Simulation summary

When BaSr$_2$Ti$_3$O$_9$ [P$\bar{3}$m1] is calculated with rigid-ion Morse (force field), the atomic volume is 12.3 Å³ per atom.
We ran GGA-PBE on InAlB$_2$P$_4$ [R3m] and found that its atomic volume is 17.3 Å³ per atom.
We ran optB88-vdW on CdSnSSe [R3m] and found that its atomic volume is 24.9 Å³ per atom.
When Mn$_4$Co$_4$CN [P4/mmm] (at p = 1.5 GPa) is calculated with GGA-PBEsol, the atomic volume is 10.2 Å³ per atom.
When Li$_3$Ni$_4$NbO$_8$ [C2/m] is calculated with PBE+U, the atomic volume is 9.5 Å³ per atom.
When MnFePtCo [P4mm] ((100) in-plane biaxial strain of +2.4%) is calculated with GGA-PBEsol (remark: doubtful), the atomic volume is 12.8 Å³ per atom.
We ran WC on Hf$_2$NiCu [Amm2] ((010) in-plane biaxial strain of -0.8%) and found that its atomic volume is 15.9 Å³ per atom.
We ran PBE+D3(BJ) on Mg$_2$STe [P3m1] and found that its atomic volume is 27.1 Å³ per atom.
When unstrained Ge3Bi2Te6 (R3m) is measured, the volume is 28.37 Å³/atom (diffraction). We ran rev-vdW-DF2 on Ge3Bi2Te6 [R3m] (+0.8% biaxial strain in the (0001) plane) and found that its atomic volume is 30.9 Å³ per atom.
We ran DFT-LDA on SnGe$_3$ [P$\bar{4}$m2] and found that its atomic volume is 25.0 Å³ per atom.
When Cs$_2$Ge$_2$Cl$_3$I$_3$ [P$\bar{4}$m2] is calculated with GGA-PBEsol, the atomic volume is 35.4 Å³ per atom.
We ran GGA-PBEsol on Mg$_4$STe$_3$ [P$\bar{4}$m2] and found that its atomic volume is 30.2 Å³ per atom.
When Zr$_3$Nb$_2$O$_{10}$ [C2/m] ([100] axis strained uniaxially by -2.4%) is calculated with MACE-MPA-0 (machine-learned potential), the atomic volume is 11.0 Å³ per atom.
When Zr$_5$VC$_4$ [P$\bar{3}$m1] is calculated with GGA-PBEsol, the atomic volume is 14.6 Å³ per atom.
We ran MACE-MPA-0 (machine-learned potential) on RuIr [P4/mmm] ((001) in-plane biaxial strain of +0.75%) and found that its atomic volume is 14.3 Å³ per atom.
When Nb$_2$CN [P4/nmm] ([001] axis strained uniaxially by +4.5%) is calculated with PET-MAD-S 1.6 (machine-learned potential), the atomic volume is 11.4 Å³ per atom.
We ran PBE+U on Sr$_4$Mn$_6$O$_{18}$I [I23] and found that its atomic volume is 13.7 Å³ per atom.
We ran rSCAN on Ba$_2$SnTiO$_6$ [P4mm] (Pm before optimization) and found that its atomic volume is 13.5 Å³ per atom.
We ran GGA-PBEsol on Sr$_2$RhO$_4$ [I4/mmm] and found that its atomic volume is 13.4 Å³ per atom.
We ran GGA-PBEsol on Ba$_2$HfZrO$_6$ [P4/mmm] and found that its atomic volume is 14.5 Å³ per atom.
When La$_2$ScFeO$_6$ [P4/mmm] (at p = 6 GPa) is calculated with GGA-PBE, the atomic volume is 12.1 Å³ per atom.
We ran GGA-PBEsol on Ga$_5$P$_2$As$_2$Sb [I$\bar{4}$m2] and found that its atomic volume is 22.7 Å³ per atom.
As measured, unstrained TaVO5 (Pnma) has a volume of 16.19 Å³/atom (diffraction). When TaVO$_5$ [P2$_1$/m] ([100] axis strained uniaxially by -1%) is calculated with PET-OMat-S (machine-learned potential), the atomic volume is 13.2 Å³ per atom.
Experimentally, unstrained KF (Fm-3m) has a volume of 19.11 Å³/atom (diffraction). We ran r2SCAN meta-GGA on KF [Fm-3m] (+1.6% biaxial strain in the (001) plane) and found that its atomic volume is 19.3 Å³ per atom.
We ran DFT-LDA on chalcopyrite CdGeAs$_2$ [I$\bar{4}$2d] and found that its atomic volume is 24.3 Å³ per atom.
We ran GGA-PBE on ReMn$_2$Cu$_3$Al$_6$ [C2/m] ([001] axis strained uniaxially by +3%) and found that its atomic volume is 13.7 Å³ per atom.
We ran PET-OMat-S (machine-learned potential) on PdNi$_3$Ge$_4$ [Pm] ((010) in-plane biaxial strain of -1.6%) and found that its atomic volume is 14.3 Å³ per atom.
When Ni$_3$Au$_2$Cd$_3$ [Pmmm] is calculated with SevenNet-l3i5 (machine-learned potential), the atomic volume is 16.3 Å³ per atom.
We ran PBE+D3(BJ) on ZrNI [R-3m] (-1.5% biaxial strain in the (0001) plane) and found that its atomic volume is 20.2 Å³ per atom.
When unstrained Si (Fd-3m) is measured, the volume is 20.02 Å³/atom (300 K, diffraction). When lonsdaleite Si ((0001) in-plane biaxial strain of -2.25%) is calculated with MACE-MPA-0 (machine-learned potential), the atomic volume is 19.8 Å³ per atom.
We ran r2SCAN meta-GGA on AgSn [P$\bar{6}$m2] and found that its atomic volume is 22.2 Å³ per atom.
We ran GGA-PBE on In5Ga2P4As3 [R3m] (+1% biaxial strain in the (11-20) plane) and found that its atomic volume is 26.5 Å³ per atom.